compound, symmetry, case, measured, method, remark, result
monoclinic Ca₃ZnV₁₂O₃₂, "C2/m, #12", -, -, HSE06, -, ρ 3.47 g/cm³; formation energy with respect to competing phases 28 meV atom⁻¹
Ca2CdAs2, Cmc21, -, -, optB86b-vdW, -, ρ 4.58 g/cm³; formation energy with respect to competing phases -47 meV atom⁻¹
cubic Ni₇Ru, "Fm3̄m, #225", -, -, OFR2, -, V/N 10.8 A^3/atom
orthorhombic Ru₂Ge₃, -, Si interstitial (Siᵢ), -, r²SCAN, may include the filling of a band, Si binding energy (one added atom) -3.16 eV
1T-titanium(IV) sulfide, -, -, "band gap = 0.3 eV (give or take 0.1, an indirect gap, at an unstated temperature, by angle-resolved photoemission, on a nearly stoichiometric sample)", GW (G0W0 from r²SCAN), -, theoretical band gap 0.66 eV
antiperovskite Mn3ZnN, Pm-3m, (100) surface, -, r²SCAN, -, oxygen adsorption energy calculated with the r²SCAN functional -0.99 eV; carbon adsorption energy calculated with the r²SCAN functional 2.23 eV; r2SCAN adsorption energy of C relative to that of O 3.22 eV
chalcopyrite MgSiP2, I-42d, -, band gap = 2.2 eV, HSE06, -, theoretical min. direct gap 2.00 eV
orthorhombic ZrGa, "Cmcm, #63", (1 0 1) surface, -, r²SCAN, -, E_vac − E_F 4.44 eV
cubic magnesium orthogermanate (Mg₂GeO₄), "Fd3̄m, #227", -, "Mg2GeO4 (spinel, Fd-3m): optical gap = 5.1 eV (film, spectroscopic ellipsometry)", DD-r²SCANH with spin-orbit coupling, -, theoretical band gap 7.06 eV
ZrCuSiAs, P4/nmm, -, -, r²SCAN+rVV10, -, V/N 16.0 A^3/atom
monoclinic BaMg₂Ga₂N₄, "Cm, #8", -, -, an estimate of Ce³⁺'s light (PBEsol ΔSCF and a learned potential's force constants), -, estimated Ce³⁺ Stokes shift 0.11 eV; estimated spectral width of each of the two luminescence bands of trivalent cerium at 300 K 140 meV
orthorhombic SrGe₂O₅, "Cmce, #64", -, -, r²SCAN, -, modulus of elasticity in shear 67 GPa; Young's modulus of elasticity 169 GPa